Computed values

We ran r2SCAN meta-GGA on AlOSc<sub>2</sub>Zr (P4/mmm, tetragonal) and found that its atomic volume is 16.9 A^3/atom.
When La<sub>6</sub>PSe<sub>5</sub> (C2/m, monoclinic) is calculated with r2SCAN+rVV10, the atomic volume is 28.0 A^3/atom.
When K<sub>2</sub>NaPaSe<sub>4</sub> (P2/m, monoclinic) is calculated with r2SCAN+rVV10, the atomic volume is 29.2 A^3/atom.
We ran r2SCAN+rVV10 on Tl2InGaCl6 (R-3) and found that its atomic volume is 28.4 A^3/atom.
We ran r2SCAN+U on Mn2InO5 (Cmcm) and found that its atomic volume is 12.0 A^3/atom.
We ran r2SCAN meta-GGA on Au<sub>5</sub>Cs<sub>8</sub>H (I-4, tetragonal) and found that its atomic volume is 43.8 A^3/atom.
We ran r2SCAN meta-GGA on Au<sub>3</sub>InSc<sub>4</sub> (R-3m, rhombohedral) and found that its atomic volume is 20.1 A^3/atom.
We ran r2SCAN+rVV10 on CsRbTe5 (Cm) and found that its atomic volume is 40.4 A^3/atom.
When Cu<sub>2</sub>FePd<sub>3</sub> (P4/mmm, tetragonal) is calculated with r2SCAN meta-GGA, the atomic volume is 13.4 A^3/atom.
We ran r2SCAN meta-GGA on B<sub>2</sub>O<sub>6</sub>ScTl (R-3, rhombohedral) and found that its atomic volume is 10.7 A^3/atom.
We ran r2SCAN meta-GGA on Ru<sub>6</sub>V<sub>5</sub>Zn (Cmmm, orthorhombic) and found that its atomic volume is 13.3 A^3/atom.
In the lab, Rh2Sm3 (R-3) shows a volume of 24.08 Å³/atom (diffraction). We ran r2SCAN meta-GGA on Rh<sub>2</sub>Sm<sub>3</sub> (R-3, rhombohedral) and found that its atomic volume is 24.4 A^3/atom.
Measurements on ClNa (Fm-3m) find a volume of 22.43 Å³/atom (diffraction). We ran r2SCAN meta-GGA on B2 ClNa (Pm-3m, cubic) and found that its atomic volume is 20.7 A^3/atom.
Measurements on C6H8N2O6 (P-1) find a volume of 8.84 Å³/atom (120 K, diffraction). When C<sub>6</sub>H<sub>8</sub>N<sub>2</sub>O<sub>6</sub> (P-1, triclinic) is calculated with r2SCAN+rVV10, the atomic volume is 9.0 A^3/atom.
When Pd<sub>6</sub>Si<sub>4</sub>Y (P-6m2, hexagonal) is calculated with r2SCAN meta-GGA, the atomic volume is 15.3 A^3/atom.
We ran r2SCAN meta-GGA on BaNi<sub>4</sub>Sb<sub>2</sub> (R-3m, rhombohedral) and found that its atomic volume is 18.9 A^3/atom.